* BaCaNH (P6₃mc, No. 186): HLE17 (remark: doubtful) electron effective mass 3.70 m_e
* C₃₂H₁₆O₆ (P2₁/c, No. 14): rVV10 volume 10.0 Å³/atom [observed: volume 10.56 Å³/atom (diffraction)]
* Ca₂LaInS₄ (P2/m, No. 10), (001)-plane biaxial strain: -2.4%: mBJ theoretical smallest direct gap 0.630 eV
* AuScO₂ (R-3m, No. 166), with the lattice vectors of AgScO₂: PBEsol+U hole mass (harmonic mean over directions) 0.345 m_e, shear modulus (Hill average) 47.62 GPa, Young's modulus (Hill average) 129.0 GPa, elastic constant C11 212.3 GPa, elastic constant C12 77.35 GPa
* As₂Te₃ (R-3c, No. 167), with the lattice vectors of Sb₂Te₃: DFT-HSE06 theoretical band gap 0.75 eV [observed: unstrained As2Te3 (amorphous): optical gap 0.83 eV (300 K, liquid quenched)]
* Cs₂NaZnF₆ (Fm-3m, No. 225): DFT (LDA) (remark: doubtful: the average over energy may be far from the value at the Fermi level itself, and can even change the other way) density of states within about 0.2 eV of the Fermi level 1.029 states/eV per atom
* Pb3SnSe2Te2 (P4/mmm), +1.5% uniaxial strain along [110], other dimensions held: DFT-r2SCAN energy relative to the unstrained cell 2.544 meV/atom, uniaxial stress, positive in tension 1.688 GPa
* SrMg2Ag2 (I4/mmm): PET-OMat-S (machine-learned potential) shear modulus (Hill average) 14.05 GPa, Young's modulus (Hill average) 37.44 GPa, elastic constant C11 45.99 GPa, elastic constant C12 29.59 GPa, elastic constant C13 32.63 GPa, elastic constant C33 58.37 GPa
* Rh3Ni3Ru2Al8 (P4mm): HSE03+SOC density of states within about 0.4 eV of the Fermi level 0.233 states/eV per atom
* Mo₂GaC (P-6m2, No. 187), sheared by +1.5% between the [1-100] and [11-20] axes: DFT-PBEsol (remark: doubtful: the average over energy may be far from the value at the Fermi level itself, and can even change the other way) density of states within about 0.2 eV of the Fermi level 0.560 states/eV per atom
* ZnS2C2Te6F6 (R-3): DFT (LDA) density of states within about 0.4 eV of the Fermi level 0.284 states/eV per atom
* B₇N₃P₃As (Imm2, No. 44), ε_[001] = +2.4%, uniaxial: M06 theoretical band gap 2.29 eV
* MgCd₂ZnTe₄ (R3m, No. 160): DFT-r2SCAN volume 33.2 Å³/atom
* Sr₃MnFeO₇ (Cmmm, No. 65): HSE12s (remark: doubtful: it includes the strain energy of another functional's geometry) energy relative to the I4mm order -5.110 meV/atom
* In₂Si₂O₇ (C2/m, No. 12): DD-RSH-CAM theoretical smallest direct gap 6.638 eV
* SrZn₅P₄ (P-3m1, No. 164): SOGGA formation energy -0.34 eV/atom